According to r2SCAN meta-GGA, ZrTiCH (space group #156) has an average volume per atom of 12 Å3/atom.
According to r2SCAN meta-GGA, La6Pd13Cd4 intermetallic (space group #229) has an average volume per atom of 21 Å3/atom.
According to r2SCAN+rVV10, cesium indium bismuth hydride (Cs2InBiH2) (space group #44) has an average volume per atom of 31 Å3/atom.
According to r2SCAN+rVV10, ThTe (space group Pm-3m) has an average volume per atom of 28 Å3/atom. Experiment gives ThTe (Pm-3m) a volume of 27.96 Å³/atom (diffraction).
At the HSE06 hybrid DFT level, MgOHF (space group #31) shows an average volume per atom of 9 Å3/atom. As measured, MgOHF (Pnma) has a volume of 9.10 Å³/atom (diffraction).
According to r2SCAN meta-GGA, InMgPO4 (space group #33) has an average volume per atom of 16 Å3/atom.
According to r2SCAN+rVV10, sodium cadmium selenide (Na2CdSe2) (space group #115) has an average volume per atom of 26 Å3/atom.
At the HSE06 hybrid DFT level, orthorhombic perovskite GaLaO3 shows an average volume per atom of 12 Å3/atom. In the lab, it shows a volume of 11.74 Å³/atom (diffraction).
At the r2SCAN+rVV10 level, silver lead indium sulfide (AgPb2InS4) (space group #12) shows an average volume per atom of 23 Å3/atom.
At the r2SCAN meta-GGA level, sodium molybdenum oxide (Na4MoO5) (space group #79) shows an average volume per atom of 12 Å3/atom. As measured, Na4MoO5 (P-1) has a volume of 12.72 Å³/atom (diffraction).
At the r2SCAN meta-GGA level, MgSrAsH (space group #156) shows an average volume per atom of 20 Å3/atom.
At the r2SCAN+rVV10 level, CaPdIn4 intermetallic (space group #63) (spin-unpolarized) shows an average volume per atom of 23 Å3/atom.
At the r2SCAN meta-GGA level, calcium aluminum germanide (CaAl2Ge2) (space group #164) shows an average volume per atom of 22 Å3/atom. When it is measured, the volume is 21.68 Å³/atom (293 K, diffraction).
According to r2SCAN meta-GGA, lead titanium fluoride (PbTiF6) (space group #216) has an average volume per atom of 15 Å3/atom.
At the HSE06 hybrid DFT level, Ba2Pb intermetallic (space group #62) shows an average volume per atom of 46 Å3/atom.
At the r2SCAN+D4 level, alpha-AlCuCl4 shows an average volume per atom of 24 Å3/atom. Experiment gives AlCuCl4 (Pna21) a volume of 25.06 Å³/atom (293 K, diffraction).